Calculated properties

crystal & symmetry & method & cell volume per atom [A^3/atom] & measured \\
\hline
Rb2NpS2Cl2 & I4/mmm, tetragonal & r2SCAN+rVV10 & 32 & - \\
Sr5Mg4In4 & I4/m, tetragonal & r2SCAN & 32 & - \\
La8Mg2Al & C2/m, monoclinic & r2SCAN & 34 & - \\
Ca3In12Ga & P4/mmm, tetragonal & r2SCAN & 25 & - \\
NaAgMnCl6 & C2, monoclinic & r2SCAN+U+rVV10 & 24 & - \\
Ti4NbC3N2 & R-3m, rhombohedral & r2SCAN & 10 & - \\
C14H18Br2HgN2 & P-1, triclinic & r2SCAN+rVV10 & 11 & - \\
Na2BaMnI6 & R3 & r2SCAN+U+rVV10 & 39 & - \\
CoPuBr6 & C2/m, monoclinic & r2SCAN+U+rVV10 & 31 & - \\
C5H3Cl2HgI2N & C2/c & r2SCAN+rVV10 & 19 & volume = 19.44 Å³/atom (110 K, diffraction) \\
Li5AtCl4 & P3m1 & r2SCAN & 23 & - \\
CaV2Al4 & I4/mmm & r2SCAN & 18 & - \\
Ba2Sr3Ca9 & Immm, orthorhombic & r2SCAN & 51 & - \\
C20H40Cl2CoN8O6 & P-1, triclinic & r2SCAN+rVV10 & 9 & - \\
CsTl3Br6 & P21/c, monoclinic & r2SCAN+rVV10 & 36 & - \\
MnB2S4O16 & P21/c, monoclinic & r2SCAN+U & 12 & - \\
LiTlSr2Br6 & R3 & r2SCAN+rVV10 & 34 & - \\
Cs2NpO2F4 & C2/m & r2SCAN+U & 20 & - \\
CaAuGe2 & Cmcm, orthorhombic & r2SCAN & 21 & - \\
Cs6GaSb3 & P21/m, monoclinic & r2SCAN+rVV10 & 43 & volume = 44.01 Å³/atom (diffraction) \\
AgZrCl5 & C2/c, monoclinic & r2SCAN+rVV10 & 25 & - \\
Al3O3(PO4) & R3m, rhombohedral & r2SCAN & 10 & - \\
ZrRhPt & P63/mmc & r2SCAN & 17 & - \\
Tl4Sb2S5 & Cm, monoclinic & r2SCAN+rVV10 & 28 & - \\
Li3Rh2Ga3 & R3m, rhombohedral & r2SCAN & 13 & - \\
Cd(H2PO2)2 & C2/c, monoclinic & r2SCAN+rVV10 & 12 & volume = 12.05 Å³/atom (293 K, diffraction) \\
ordered Hf0.5Ti0.5In & P4/mmm, tetragonal & r2SCAN & 20 & - \\
Na3Cr3TaSe8 & R-3m, rhombohedral & r2SCAN & 22 & - \\
BaCa2PdO5 & Immm, orthorhombic & r2SCAN & 14 & - \\
MgGa2I8 & C2/m, monoclinic & r2SCAN+rVV10 & 39 & - \\
TlEuMo2O8 & Pbcn, orthorhombic & r2SCAN & 16 & - \\
RbAgRhF6 & P312, trigonal & r2SCAN & 19 & - \\